At the GFN1-xTB (tight binding) level, a 2D sheet of molybdenum disulfide (MoS<sub>2</sub>) shows a hole effective mass (harmonic mean over directions) of 1.138 m_0 and an in-plane ⟨Y<sub>2D</sub>⟩ of 78.84 N/m.
According to PBEsol, rhombohedral ordered Mg<sub>0.5</sub>Zn<sub>0.5</sub>SnO<sub>3</sub> (space group R3) has a ΔH<sub>f</sub> of -1.92 eV per atom.
According to SevenNet-0 (machine-learned potential), monoclinic ordered PtCoGe<sub>0.5</sub>Si<sub>1.5</sub> (space group Pm) has a bulk modulus B of 162 GPa.
According to r2SCAN, monoclinic ZnInSiN<sub>3</sub> (space group Cc) (+1.2% biaxial strain parallel to (001)) has a hole effective mass (harmonic mean over directions) of 0.819 m_0, an E<sub>strained</sub> − E<sub>unstrained</sub> of 3.683 meV atom⁻¹ and an average in-plane normal stress (+ tensile, − compressive) of 4.231 GPa.
At the PBE+D3(BJ) level, tellurium-I (uniaxial [11-20] strain of -0.8%) shows an E<sub>strained</sub> − E<sub>unstrained</sub> of 0.219 meV atom⁻¹ and a uniaxial stress (tension positive) of -0.254 GPa.
According to PBEsol, MgZnSi2O6 (space group C2/c) (+1.5% shear strain between [100] and [010]) has an E<sub>strained</sub> − E<sub>unstrained</sub> of 0.474 meV atom⁻¹ and a τ<sub>shear</sub> of 0.919 GPa.
According to CHGNet 0.3.0+D3(BJ) (machine-learned potential), orthorhombic AlSc<sub>2</sub>N<sub>3</sub> (space group Immm) (+1.5% biaxial strain parallel to (001)) has an E<sub>strained</sub> − E<sub>unstrained</sub> of 4.793 meV atom⁻¹ and an average in-plane normal stress (+ tensile, − compressive) of 5.050 GPa.
At the optB88-vdW level, a 2D sheet of ordered GeS<sub>0.5</sub>Se<sub>0.5</sub> (+1% in-plane biaxial strain) shows a calculated min. direct gap of 1.595 eV.
At the PBE level, hexagonal PbAuO<sub>2</sub> (space group P6<sub>3</sub>/mmc) (uniaxial [0001] strain of +0.8%) shows an electronic density of states near the Fermi level (within about 0.2 eV) of 0.372 states/eV per atom, an E<sub>strained</sub> − E<sub>unstrained</sub> of 0.466 meV atom⁻¹ and a uniaxial stress (tension positive) of 0.930 GPa.
According to r2SCAN, monoclinic magnesium metasilicate (MgSiO<sub>3</sub>) (space group Cm) (at p = 2.5 GPa) has a cell volume per atom of 9.6 Å^3/atom. Measurements on MgSiO3 (Pbca) at ambient pressure find a volume of 10.42 Å³/atom (diffraction).
At the PBEsol level, hexagonal ordered LaI<sub>1.5</sub>Br<sub>1.5</sub> (space group P-6) ((11-20) in-plane biaxial strain of -3%, no out-of-plane cell relaxation) shows an average distance from each atom to its closest neighbor of 3.115 Å, a shortest center-to-vertex distance in the I coordination polyhedron of 3.225 Å and a maximum first-shell bond length around iodine of 4.140 Å.
According to rev-vdW-DF2, rhombohedral PtSnZrSe<sub>6</sub> (space group R3) (+1.6% biaxial strain parallel to (0001)) has an a of 6.620 Å, a c lattice constant of 17.86 Å, a D<sub>calc</sub> of 6.460 g/cm³, an average distance from each atom to its closest neighbor of 2.593 Å, a shortest center-to-vertex distance in the Sn coordination polyhedron of 2.739 Å and a maximum first-shell bond length around tin of 2.768 Å.
At the rev-vdW-DF2 level, monoclinic ordered W<sub>0.25</sub>Mo<sub>0.75</sub>O<sub>3</sub> (space group Pm) (+0.75% biaxial strain parallel to (001)) shows a cell volume per atom of 12.8 Å^3/atom.
According to PBEsol, monoclinic Sn<sub>7</sub>Se<sub>6</sub>Te (space group C2/m) has a cell volume per atom of 27.0 Å^3/atom.
At the MACE-MPA-0+D3(BJ) (machine-learned potential) level, rhombohedral ordered CdSn<sub>0.5</sub>Ge<sub>0.5</sub>O<sub>3</sub> (space group R3) (remark: without LO-TO splitting) shows a highest Γ-point phonon frequency of 705 cm^-1.
According to PBEsol, HfNbO4 (space group P-4m2, No. 115) has a cell volume per atom of 10.5 Å^3/atom.